First-principles data

kesterite-type Cu₂S₄SnZn, +1.5% uniaxial strain parallel to [100] by revPBE+D3(BJ) => mean atomic volume 19.8 Å³ per atom [experimental value: unstrained Cu2S4SnZn (I-4): volume 20.02 Å³/atom (293 K, diffraction)]
In2Ga2SSe3 (space group P3m1), -2% biaxial strain in the (0001) plane by MACE-MPA-0+D3(BJ) (machine-learned potential) => mean atomic volume 26.0 Å³ per atom
ordered HgS₀.₈₇₅Se₀.₁₂₅ (space group P3m1, #156) by Stillinger-Weber (force field) => mean atomic volume 25.5 Å³ per atom
ordered Mg₀.₅Hg₀.₅F₂ (space group Cmmm, #65) by DFT (PBE) => calculated band-gap energy 2.09 eV
GeO₈SiW₂ (space group P4̄m2, #115) by PET-OMat-S (machine-learned potential) => lowest ω_opt(Γ) (< 0 if imaginary) -120.8 cm^-1
CoNi₃Si₈ (space group Cmmm, #65), (001) plane strained biaxially by +2% by MACE-MPA-0 (machine-learned potential) => elastic strain energy 8.018 meV per atom, direction-averaged in-plane stress σ_ip (positive for tension) 4.577 GPa
In₃P₂Sb (space group Imm2, #44) by r2SCAN0 => calculated band-gap energy 1.37 eV
Ga₂Ge₂Te₅ (space group P3̄m1, #164) by DFT-LDA => DOS within ~0.2 eV of E_F 0.383 states/eV per atom, elastic constant C11 61.09 GPa, elastic constant C12 51.21 GPa, elastic constant C13 29.81 GPa, elastic constant C33 47.91 GPa, elastic constant C44 -1.73 GPa
rhombohedral AsF₆K, +3% uniaxial strain parallel to [112̄0] by HSE06@PBE => calculated band-gap energy 7.27 eV
Ge₂InSbSe₅ (space group R3m, #160) by rev-vdW-DF2 => formation energy per atom -0.31 eV/atom
Se₄SnTi (space group Imma, #74) by DFT (PBE) => mean atomic volume 25.9 Å³ per atom
CoO₆Pb₂Te (space group Fm3̄m, #225) by DFT (PBEsol) (remark: not the ground state) => magnetic moment 0.30 μ_B/atom
Hf₃O₈W (space group Cmmm, #65), (001) plane strained biaxially by -1% by DFT (PBE) => mean atomic volume 12.3 Å³ per atom
Ga₆S₂Se₃Te, freestanding sheet by HSE06@PBE => calculated minimum vertical band gap 2.885 eV
Ba2LaTaO6 (space group R-3), +3% biaxial strain in the (0001) plane by DFT (PBE) => mean atomic volume 17.2 Å³ per atom
Hf5TiN6 (space group P4/mmm), -2% uniaxial strain along [100] by DFT (PBEsol) => DOS within ~0.4 eV of E_F 0.327 states/eV per atom, elastic strain energy 5.466 meV per atom, uniaxial normal stress (compression negative) -8.204 GPa
C₅Ge₃ (space group Cm, #8), at 3 GPa by optB88-vdW => mean atomic volume 12.5 Å³ per atom
MoN₂O₂Pr₂ (space group P6̄m2, #187), at 2.5 GPa by DFT (PBE) => lattice parameter a 3.434 Å, lattice parameter c 9.787 Å, density 7.274 g/cm3, average nearest-neighbor distance 2.191 Å, average Pr-site bond length (6 nearest neighbors) 2.433 Å
CaHf₂O₆Sr (space group I4̄2m, #121), (001) biaxial strain, ε_∥ = -3.6%, ε_⊥ = 0 by r2SCAN meta-GGA (remark: doubtful) => harmonic average of the effective mass of holes over crystal directions 0.832 mₑ
Ag2CoBi (space group Fm-3m) by DFT (PBEsol) (remark: doubtful) => DOS within ~0.2 eV of E_F 1.486 states/eV per atom, Fermi-surface average of v_F 1.830 10⁵ m/s, near-E_F spin polarization -80.37 %
α-F₂Pb, (001) plane strained biaxially by +2.4% by GLLB-SC => harmonic average of the effective mass of holes over crystal directions 2.363 mₑ
NiCoIn (space group P63/mmc) by DFT (PBE) => magnetic moment 0.31 μ_B/atom
Al₄IrPt₃ (space group R3, #146) by PET-OMat-S (machine-learned potential) => mean atomic volume 14.7 Å³ per atom
alpha-PbO2-type O₂Sn by DFT-LDA (remark: doubtful) => harmonic average of the effective mass of holes over crystal directions 2.249 mₑ